Simulation summary

Zr3Tc2Ag [P4/mmm] | DFT (r2SCAN) | bulk modulus: 140 GPa
monoclinic calcium metavanadate (CaV<sub>2</sub>O<sub>6</sub>) [#12], (20-1) surface plane | RPBE | adsorption energy of atomic hydrogen at the GGA-RPBE level: -0.02 eV
spinel zinc indate [#227] | hybrid DFT (HSE06) | calculated smallest direct band-gap energy E<sub>g</sub>,dir: 2.99 eV | calculated band gap including spin-orbit coupling: 2.97 eV | ρ<sub>calc</sub>: 6.71 g/cm^3 | energy relative to competing phases: 29 meV/atom
monoclinic Th<sub>3</sub>IrSe<sub>2</sub> [#12] | RPBE | adsorption energy of atomic nitrogen at the GGA-RPBE level: -1.47 eV
orthorhombic Y<sub>3</sub>MnB<sub>7</sub> [#63] | DFT (r2SCAN) | bulk modulus: 164 GPa
(10-11) rhombohedral Ba<sub>6</sub>Ga<sub>5</sub>N surface [#167] | DFT (r2SCAN) | surface energy: 0.63 J/m2
tetragonal AgCu<sub>2</sub>PSe<sub>4</sub> [#121] | the study of doping limits (r²SCAN, against HSE06's band edges) | n-type doping limit (E<sub>CBM</sub> − E<sub>F</sub>): 0.809 eV | p-type Fermi-level pinning energy above the valence-band maximum: -0.75 eV
tetragonal PdZn<sub>4</sub> [#87] | DFT (r2SCAN) | bulk modulus: 123 GPa
rhombohedral YIn<sub>3</sub>Se<sub>6</sub> [#146] | DFT (r2SCAN) | atomic volume: 26.7 Å³/atom
MnZnAs [P21/m] | DFT (r2SCAN) | formation energy from the elements: -0.24 eV per atom
trigonal ZrNb<sub>3</sub>Al<sub>2</sub>C<sub>2</sub> [#156] | DFT (r2SCAN) | degree of elongation of the equilibrium particle shape: 1.12 | Wulff shape flatness: 1 | relative area of the most exposed facet family in the Wulff construction: 44 % | mean specific surface energy of the Wulff polyhedron: 2.20 J/m2 | formation energy of a 5-nanometer particle: -0.359 eV per atom | sphericity of the equilibrium crystal shape: 0.93
tetragonal strontium lanthanum aluminate (SrLaAlO<sub>4</sub>) [#107] | DFT (r2SCAN) | bulk modulus: 161 GPa
MnFe2Sn3 [Cmmm], (001) surface | DFT (r2SCAN) (remark: on the MnFe2Sn side of (001), O next to Mn, H to Fe and Mn) | DFT-r2SCAN reaction barrier for H<sub>2</sub>O dissociation from the adsorbed molecular precursor: 0.59 eV | E<sub>a</sub>(H<sub>2</sub>O(g) dissociative adsorption, r2SCAN): 0.25 eV | transition-state (TS) energy for H<sub>2</sub>O splitting at the r2SCAN level: 0.248 eV
Mn5Si3-type Y<sub>5</sub>Si<sub>3</sub>, face: (0 0 1) | DFT (r2SCAN) | E<sub>surf</sub> of the energetically most favourable (001) termination: 1.19 J/m2
triclinic I<sub>3</sub>Br [#2] | hybrid DFT (HSE06) | calculated smallest direct band-gap energy E<sub>g</sub>,dir: 2.33 eV | calculated band gap including spin-orbit coupling: 2.01 eV
monoclinic Ti<sub>8</sub>C<sub>2</sub>N<sub>3</sub> [#12], isolated Cu solute atom | DFT (r2SCAN) | ΔH<sub>sol</sub>(Cu): 1.84 eV | E<sub>sol</sub>(Cu) at the solubility limit: 1.87 eV | volume change per Cu solute atom: -0.9 Å³ | solution enthalpy difference (at saturation minus from the element): 0.03 eV
orthorhombic PrIrSn<sub>2</sub> [#71] | DFT (r2SCAN) | ρ<sub>calc</sub>: 9.83 g/cm^3 | energy relative to competing phases: -20 meV/atom | electronic density of states at the Fermi level N(E<sub>F</sub>): 0.35 per eV per atom
(10-13) hexagonal Ba<sub>3</sub>SrNb<sub>2</sub>O<sub>9</sub> surface [#176] | DFT (r2SCAN) (remark: may be polar) | surface energy: 0.97 J/m2
cubic LaIr<sub>7</sub> [#225] | DFT (r2SCAN) | atomic volume: 15.7 Å³/atom
orthorhombic CaCuAs<sub>2</sub> [#62] | RPBE | OH adsorption energy (RPBE): -0.87 eV | OOH adsorption energy (RPBE): 2.30 eV | difference in adsorption energies ΔΔE_ads(OH − OOH) at the RPBE level: -3.174 eV
orthorhombic sodium niobate (NaNbO<sub>3</sub>) [#33] | r²SCANh | formation energy from the elements: -2.75 eV per atom [experiment: NaNbO3 (orthorhombic perovskite, Pbcm): formation enthalpy -1299 kJ/mol (powder, 298 K, oxide melt solution calorimetry with thermochemical cycle)]
orthorhombic Zr<sub>3</sub>AlN [#63] | r²SCAN+rVV10 | atomic volume: 17.4 Å³/atom
ScMgCd14 [P4/mmm] | DFT (r2SCAN) | magnetic moment: 0.00 Bohr magnetons per atom
monoclinic BeGeAsP [#9] | r²SCAN+rVV10 | formation energy from the elements: -0.29 eV per atom